Calculated properties

FO7Sb3 (Cmmm), (010) in-plane biaxial strain of +2% by DFT (PBEsol) -> D(E) averaged from about 0.4 eV below to about 0.4 eV above E_F 0.141 states/eV per atom
MgCuO2 (magnesium copper oxide) (P4mm) by DFT (LDA) (remark: doubtful: it relaxed to a cell whose proportions differ from the given one's by over 8%) -> D(E) averaged from about 0.4 eV below to about 0.4 eV above E_F 0.284 states/eV per atom
Ti2W2AlC3 (titanium tungsten aluminum carbide) (P3m1), (0001) in-plane biaxial strain of +1.5% by SCAN -> D(E) averaged from about 0.4 eV below to about 0.4 eV above E_F 0.281 states/eV per atom
Hf3NbO8 (hafnium niobium oxide) (P-4m2), (001) in-plane biaxial strain of -2% by DFT (PBE) (remark: doubtful: the average over energy may be far from the value at the Fermi level itself, and can even change the other way) -> D(E) averaged from about 0.4 eV below to about 0.4 eV above E_F 0.270 states/eV per atom
CuMnSb (copper manganese antimonide) (I-4m2) by LDA (VWN) -> D(E) averaged from about 0.4 eV below to about 0.4 eV above E_F 0.437 states/eV per atom, largest atomic spin magnetic moment 3.859 Bohr magnetons; vs observed: CuMnSb (cubic half-Heusler, F-43m): ordered moment = 3.9 μB (for Mn)
MoReS4 (molybdenum rhenium sulfide) (P-3m1), external pressure of 6 GPa by DFT (LDA) -> D(E) averaged from about 0.4 eV below to about 0.4 eV above E_F 0.415 states/eV per atom
TiNiSi-type GeMnNi, +3.6% axial strain in the [010] direction by DFT (PBE) -> D(E) averaged from about 0.4 eV below to about 0.4 eV above E_F 0.541 states/eV per atom, spin polarisation near the Fermi level -29.61 %, largest atomic spin magnetic moment 2.994 Bohr magnetons, elastic strain energy 5.165 meV per atom
TaSnMo2Se8 (tantalum tin molybdenum selenide) (P-6m2) by optB88-vdW -> D(E) averaged from about 0.4 eV below to about 0.4 eV above E_F 0.397 states/eV per atom
ZrNb5N6 (R32) by DFT (r2SCAN) (remark: doubtful: the average over energy may be far from the value at the Fermi level itself, and can even change the other way) -> D(E) averaged from about 0.4 eV below to about 0.4 eV above E_F 0.272 states/eV per atom
FeGe2 (Fmmm) by DFT (r2SCAN) -> D(E) averaged from about 0.4 eV below to about 0.4 eV above E_F 0.303 states/eV per atom, largest atomic spin magnetic moment 1.847 Bohr magnetons; vs observed: FeGe2 (I4/mcm): ordered moment = 1 μB (for Fe, 4.2 K, approximate)
CrNO4 (Cmcm) by DFT (r2SCAN) -> D(E) averaged from about 0.4 eV below to about 0.4 eV above E_F 0.297 states/eV per atom, spin polarisation near the Fermi level 91.84 %, largest atomic spin magnetic moment 1.549 Bohr magnetons
ZrCo6Ge6 (zirconium cobalt germanide) (P6/mmm), +6.75% shear deformation between [0001] and [1-100] by DFT (PBE) -> D(E) averaged from about 0.4 eV below to about 0.4 eV above E_F 0.775 states/eV per atom, elastic strain energy 16.61 meV per atom, shear stress τ 5.859 GPa